r2SCAN meta-GGA gives CsHgBiBr3Cl3 [P1, No. 1] (remark: doubtful) a mh* (harmonic average over directions) of 7.840 m_e.

rVV10 predicts that ZrSeHCl [R3m, No. 160] has a volume of 18.4 A^3/atom.

r2SCAN meta-GGA gives SrNbIr2Al [I-4m2, No. 119] a crystal density of 9.799 g/cc, a nearest-neighbor distance averaged over all atoms of 2.720 Å, a lattice parameter a of 4.257 Å, a lattice constant c of 11.07 Å and an average distance from the Nb site to its 4 nearest neighbors of 2.578 Å.

Experimentally, MgZn5 (phase not stated) has a resistivity of 23.697 μΩ cm (polycrystal, 313 K, electrical conductivity, deformed sample). DFT (PBEsol) gives MgZn5 [R32, No. 155] an intrinsic resistivity at 300 K of 9.5 uOhm cm.

MS1 gives Pd2Te2SeS [Pm] a density of states within about 0.2 eV of the Fermi energy of 0.403 states/eV per atom.

MACE-MPA-0 (machine-learned potential) gives Zr3Ti3Ge2P [P-62m] a Voigt–Reuss–Hill shear modulus of 88.56 GPa, a VRH Young's modulus of 220.7 GPa, a c11 of 260.8 GPa, a c12 of 93.99 GPa, a c13 of 99.06 GPa and a c33 of 205.8 GPa.

TPSSh gives ordered Sc0.5Al0.5YN2 [P2/m, No. 10] a calculated smallest valence-to-conduction band gap at the same k-point of 0.909 eV.

HISS predicts that K4Ca2Cd2Bi3Sb [Fmm2] (remark: doubtful) has a mh* (harmonic average over directions) of 0.270 m_e.

HSE06 hybrid DFT predicts that Ir3Si2 [C2/m, No. 12] has a volume of 14.0 A^3/atom.

MS1 predicts that thortveitite (scandium disilicate) [C2/m, No. 12] (ε_biax = +1.2% in the (001) plane) has an E_strained − E_unstrained of 2.119 meV atom⁻¹ and a mean biaxial stress (tension positive) of 2.803 GPa.

HSE06 hybrid DFT predicts that Pd2AuZn3 [P4/mmm] (at 2.5 GPa) has a lowest ω_opt(Γ) (< 0 if imaginary) of 63.04 cm-1.

DFT (PBEsol) predicts that OsPdAs [F-43m, No. 216] (remark: without LO-TO splitting) has a highest phonon wavenumber at q = 0 (without LO–TO splitting) of 245 cm-1.

r2SCAN meta-GGA predicts that NbCr3 [Immm, No. 71] has a volume of 13.1 A^3/atom.

DFT (PBEsol) predicts that HgSnBiAs [I2_12_12_1, No. 24] has an enthalpy of formation of 0.09 eV per atom.

HSE06 hybrid DFT gives YZrO2 [P4/mmm, No. 123] (remark: doubtful: it includes the strain energy of another functional's geometry) an enthalpy of formation of -2.53 eV per atom.

Experimentally, unstrained AgAlO2 (P63/mmc) has a volume of 11.09 Å³/atom (diffraction). PET-OMAD-S (machine-learned potential) gives delafossite AgAlO2 [R-3m] (+0.8% biaxial strain in the (10-10) plane) a volume of 11.1 A^3/atom.

CHGNet 0.3.0 (machine-learned potential) predicts that LaFe2P2 [I4/mmm, No. 139] (at 6 GPa) (remark: without LO-TO splitting) has a highest phonon wavenumber at q = 0 (without LO–TO splitting) of 380 cm-1.

rev-vdW-DF2 gives FeCo4Ge3 [P4/mmm] a density of states within about 0.2 eV of the Fermi energy of 0.946 states/eV per atom, a DOS spin polarization near EF of -49.67 % and a highest spin moment of any atom of 2.727 μ_B.

HISS predicts that CsNa2LaCl6 [R3, No. 146] has a volume of 31.3 A^3/atom.

PET-OMAD-S (machine-learned potential) gives Rb2NaCaF6 [Fm-3m, No. 225] (at 9 GPa) (remark: without LO-TO splitting) a highest phonon wavenumber at q = 0 (without LO–TO splitting) of 536 cm-1.

Experiment gives Sr3SiO (Pnma) a volume of 25.54 Å³/atom (diffraction). r2SCAN+D3(BJ) gives Sr3SiO [Imma, No. 74] a volume of 25.2 A^3/atom.

DD-RSH-CAM predicts that CaTeF6 [C2/m, No. 12] has a calculated smallest valence-to-conduction band gap at the same k-point of 8.708 eV.

As measured, unstrained Ba2LaBiO6 (C2/m) has a band gap of 1.6 eV (optical absorption). r2SCAN+D4 gives Ba2LaBiO6 [C2/m, No. 12] (uniaxially strained by -4.5% along [010]) a calculated smallest valence-to-conduction band gap at the same k-point of 2.841 eV.

DFT (PBEsol) predicts that Ga5P4Sb [I-4m2] has an enthalpy of formation of -0.31 eV per atom.